Hf2ZrS5Te (P1) by PET-OMat-S+D3(BJ) (machine-learned potential) => mixing energy relative to Hf3S5Te and Zr3S5Te in the R3 structure 0.209 meV per atom
Zn8S4Se3Te (Pmm2), neutral Zn vacancy (site 4 of 5), 32-atom cell by r2SCAN (remark: doubtful: the moment doesn't fit the electron count, so bands are partly filled on this k-mesh) => net spin magnetic moment per cell 1.449 μB, highest spin moment of any atom 0.309 μB
Ba2GeAs2 (P21/c), In substituting for Ge, 1 in 8 by PBEsol => net spin magnetic moment per cell 0.954 μB, highest spin moment of any atom 0.073 μB
FePd4CoPt3 (Cm) by MACE-MPA-0 (machine-learned potential) => K_0 196 GPa
ordered PbS0.25Se0.75 (#12), (010)-oriented surface, 4.3 Å film by HISS => ionization energy 5.4 eV
6R-tantalum(IV) selenide (#160), S-on-Se substitution (site 2 of 4), 1 in 16 by r2SCAN+D3(BJ) => a 3.460 Å, c 37.66 Å, ⟨d_NN⟩ (dopant site, 3-fold coordination) 2.437 Å, volumetric strain based on volume per atom -0.841 %
GaMg2 (#189), (10-10)-oriented surface, 14.0 Å film by r2SCAN => average DOS within approximately ±0.2 eV of the Fermi level 0.369 states/eV per atom
Mn2YGeSi (#107), (100)-oriented surface, 7.7 Å film by PBEsol => average DOS within approximately ±0.2 eV of the Fermi level 0.667 states/eV per atom, spin polarization near E_F -16.45 %, highest spin moment of any atom 2.723 μB
RuIr3 (P4/mmm), (110) surface, 3.8 Å film by PBEsol => surface formation energy 3.4 J/m2
CaIr4Si2 (P42/mnm), (001) surface, 3.8 Å film by HSE06 => average DOS within approximately ±0.2 eV of the Fermi level 0.533 states/eV per atom
Rh2CaGe2 (#129), (100)-oriented surface, 4.2 Å film by PBEsol => calculated energy gap 0.0 eV
ordered Cs0.8K0.2H, (11-20)-oriented film, about 9 Å thick (on the ordered crystal's own axes), with Rb for the outermost Cs by PBEsol+D3(BJ) => calculated energy gap 2.5 eV
CuRb2Cs3Sb2 (#166) by PET-OMat-S (machine-learned potential) => Voigt–Reuss–Hill shear modulus 5.78 GPa, isotropic Young's modulus in the Voigt–Reuss–Hill (VRH) scheme 15.15 GPa, elastic tensor component C11 24.76 GPa, elastic tensor component C12 10.75 GPa, elastic tensor component C13 4.33 GPa, elastic tensor component C33 31.52 GPa
ordered TiMnCoSn0.5Ge0.5 (#115) by r2SCAN+rVV10 => mixing energy relative to TiMnCoGe and TiMnCoSn in the F-43m structure 19.93 meV per atom
K2SrCd2O4 (C2/m) by r2SCAN => a 12.59 Å, cell parameter along the b axis 3.729 Å, c 8.999 Å
Al2CoRu2 (#139) by HISS => magnetic moment per atom 0.6 μB per atom
In5Al3As8 (Pm), neutral As vacancy (site 8 of 8), 32-atom cell by r2SCAN+D3(BJ) (remark: doubtful: the moment doesn't fit the electron count, so bands are partly filled on this k-mesh) => net spin magnetic moment per cell 0.889 μB, highest spin moment of any atom 0.097 μB
PtRhRu3 (#156), Ga-on-Pt substitution (next to 6 Pt, 3 Rh and 3 Ru), 25% Ga by HSE06 => average DOS within approximately ±0.4 eV of the Fermi level 0.747 states/eV per atom
CuTi10Sb5 (#5) by r2SCAN => average DOS within approximately ±0.4 eV of the Fermi level 0.844 states/eV per atom
C2A (#46), Rh-on-Al substitution (4-fold site), 1 in 8 by AK13 => net spin magnetic moment per cell 2 μB, highest spin moment of any atom 1.334 μB
FeBi2HfO6 (P21/c), (010) surface, 9.0 Å film by AM05 => ionization energy 3.8 eV
ordered CoNiGe0.5Si1.5 (#6), neutral Si-on-Ge antisite defect, 32-atom cell by mBEEF => average DOS within approximately ±0.4 eV of the Fermi level 0.298 states/eV per atom
β-indium(II) selenide (#194), Cd-on-Se substitution, 1 in 16 by HSE06+D3(BJ) (remark: doubtful) => calculated largest energy gap near the Fermi level 0.614 eV; vs experiment: undoped InSe (P63/mmc): band gap = 1.27 eV (300 K, optical absorption)
Ba2Pd4SnSb3 (P-4m2), neutral Ba vacancy, 30-atom cell, from the pure elements by rev-vdW-DF2 (remark: doubtful: it includes the strain energy of another functional's geometry) => formation energy 3.7 eV
Zn8Pd (#139) by HSE06 => calculated energy gap 0.0 eV
MgZn3SeTe3 (Cm), neutral Mg interstitial, 32-atom cell by HSEsol => calculated largest energy gap near the Fermi level 1.021 eV, calculated gap between the highest occupied and lowest unoccupied levels 1.021 eV
ordered RuCl2.5Br0.5 (#38), Se-on-Cl substitution (site 1 of 3), 1 in 20 by rev-vdW-DF2 => average DOS within approximately ±0.4 eV of the Fermi level 0.711 states/eV per atom
ZrSnS4, Ga substituting for Sn in a sheet, 1 in 6 by HSE06 => E_vac − E_F 7.2 eV
ordered Mg2Sn0.5Ge0.5O4 (#216) by PBEsol => average high-frequency dielectric constant 3.593, n_∞ (orientational average) 1.895, birefringence Δn (n_e − n_o) 0.000
SrHN (#63), (100)-oriented surface, 12.9 Å film by HISS (remark: doubtful: it includes the strain energy of another functional's geometry) => surface formation energy 0.5 J/m2
GaBNP (#156), (11-20)-oriented surface, 4.8 Å film by r2SCAN => surface formation energy 1.2 J/m2
kesterite-type ZnCu2GeTe4, Nb-on-Ge substitution, 1 in 4 by rMS-RPBEl (remark: doubtful: it includes the strain energy of another functional's geometry) => energy of substitution 0.6 eV